First-principles data

At the r2SCAN+rVV10 level, MgWO4 in Pbcn shows a volume of 10 Å³ per atom. In the lab, MgWO4 (P2/c) shows a volume of 11.00 Å³/atom (diffraction). According to HSE06, NaAlS<sub>2</sub> in R-3m has a magnetic moment of 0.0 μB per atom. According to strained cells' levels (r2SCAN, without spin-orbit coupling), LuCuCd<sub>2</sub>Se<sub>4</sub> in P3m1 (temperature: 300, bands: hse06, carriers: electrons, doping: 19) has an electrons' deformation potential of 3.9 eV. At the PBE level, YBi<sub>3</sub>Te<sub>4</sub> in Pm-3m shows a magnetic moment of 0.0 μB per atom. At the r2SCAN+rVV10 level, NaSrAs in P-62m shows a theoretical least direct gap of 1.47 eV. At the HSE06 level, Sr<sub>2</sub>YTaO<sub>6</sub> in I4/m shows a magnetic moment of 0.0 μB per atom. According to r2SCAN+rVV10, Ge<sub>2</sub>(OH)Br in Cm has a formation energy of -0.6 eV per atom. At the r2SCAN level, LaO(OH) in Pmn2<sub>1</sub> shows a theoretical band gap of 4.3 eV. According to HSE06, on the structure from r2SCAN, CaGeTe2 in R-3m has an electronic permittivity in HSE06 of 11.38. According to r2SCAN, Zn<sub>2</sub>PdO<sub>3</sub> in P4<sub>2</sub>/mmc has a formation energy of -1.2 eV per atom. At the r2SCAN level, YbPd<sub>3</sub>B in Pm-3m shows a density of 10.70 g/cm³, an energy above competing phases of 148 meV/atom, a cohesive energy of 4.71 eV/atom and a states at Fermi level of 1.55 per eV per atom. According to r2SCAN+rVV10, LiSr2CoH6 in Fm-3m has a density of 3.93 g/cm³, an energy above competing phases of 1 meV/atom and a cohesive energy of 3.03 eV/atom. At the r2SCAN+rVV10 level, In<sub>3</sub>SbTe in I4<sub>1</sub>md (spin polarization neglected) shows a density of 5.43 g/cm³, a cohesive energy of 2.80 eV/atom and a states at Fermi level of 0.204 per eV per atom. At the r2SCAN level, α-LiGaO2 in R-3m shows an electronic permittivity of 3.46, a lowest optical vibration at Γ of 213 cm⁻¹, a highest vibration at Γ, with the longitudinal shift of 681 cm⁻¹ and a mean frequency of the polar vibrations of 300 cm⁻¹. Experiment gives LiGaO2 (Pna21) an electronic permittivity of 2.931 (along b, ellipsometry). At the r2SCAN+rVV10 level, KAu<sub>3</sub>Te<sub>2</sub> in P-3m1 shows a theoretical band gap of 0.9 eV. According to r2SCAN, GaAl2N3 in P3m1 has a magnetic moment of 0.0 μB per atom.